Simulation summary

compound; symmetry; system; theory; result; experiment
BaGeO2(SO4); P2_1, #4; -; r2SCAN+rVV10; volume per atom 14 Å3/atom; -
Ge2Se5; I4_1/acd, #142; -; r2SCAN+rVV10; total magnetic moment per atom 0.0 μB/atom; -
AlGe4; Pmma; -; r2SCAN; volume per atom 22 Å3/atom; -
silver selenite (Ag2SeO3); P2_1/c, #14; no spin; r2SCAN+rVV10; volume per atom 14 Å3/atom; Ag2SeO3 (P21/c): volume = 14.53 Å³/atom (diffraction)
BaRu2O5; Cmmm, #65; -; r2SCAN; volume per atom 12 Å3/atom; -
Mg2ZrAu; P3, #143; -; r2SCAN; "volumetric mass density 6.90 g/cm^3; energy above the convex hull of competing phases 38 meV per atom; cohesive energy of the solid 3.51 eV/atom; D(EF) 0.54 per eV per atom"; -
HfTi4Mn2; R-3m; (02-27) surface; r2SCAN; electron work function 3.6 eV; -
Mn2BiSb; P-6m2; -; r2SCAN; bulk modulus B0 50 GPa; -
CuMn2S3; Ibam, #72; -; r2SCAN; "maximum on-site magnetic moment 4.08 Bohr magnetons; saturation magnetisation μ_0M_s 0.00 T; energy by which FM order is favored over the best competing order -79 meV per magnetic atom"; -
Tl4In2TeSe4; Cmc2_1, #36; -; HSE06+D3; volume per atom 30 Å3/atom; -
GaB; P-1; -; r2SCAN; "volumetric mass density 4.88 g/cm^3; energy above the convex hull of competing phases 74 meV per atom; cohesive energy of the solid 4.44 eV/atom; D(EF) 0.16 per eV per atom"; -
Ti15CrCu8O4; R-3m, #166; -; r2SCAN; total magnetic moment per atom 0.2 μB/atom; -
BaIn2BiSb; P-3m1; -; r2SCAN+rVV10; bulk modulus B0 38 GPa; -
GeSiS; P63/mmc; -; r2SCAN+rVV10; formation energy -0.2 eV/atom; -
Li2Ca3LaNi2N4; P-4, #81; -; r2SCAN; total magnetic moment per atom 0.1 μB/atom; -
CuCo3O4; C2/m, #12; -; r2SCAN+U; "volumetric mass density 6.49 g/cm^3; energy above the convex hull of competing phases 36 meV per atom"; -
CoTa2S6; P-1, #2; -; r2SCAN+rVV10; "maximum on-site magnetic moment 1.90 Bohr magnetons; saturation magnetisation μ_0M_s 0.00 T; energy by which FM order is favored over the best competing order -182 meV per magnetic atom"; -
NiZrSnO6; P21212; -; r2SCAN+U+rVV10; computed Eg (direct) 1.74 eV; -
BaCuFeF6; P2_1/c, #14; -; r2SCAN+U; volume per atom 14 Å3/atom; -
ScTi4Co3Pd12; R3m, #160; -; PBEsol+DMFT at 600 K with a fixed double counting; percentage of magnetic-ion-derived states at the poorer edge of the DMFT gap Eg, reported as 0 if Eg is zero or set by a wide band 0.00 %; -
YCu3Ge2; Pmmn; -; r2SCAN; volume per atom 16 Å3/atom; -
Li2BaGa2Ge2; R-3m, #166; -; r2SCAN; volume per atom 21 Å3/atom; -
Pb2PoS; P-3m1; -; r2SCAN; "volumetric mass density 8.50 g/cm^3; energy above the convex hull of competing phases 95 meV per atom; cohesive energy of the solid 3.11 eV/atom; D(EF) 0.00 per eV per atom"; -
Zn6Fe10S21; Cm, #8; -; r2SCAN; formation energy -0.6 eV/atom; -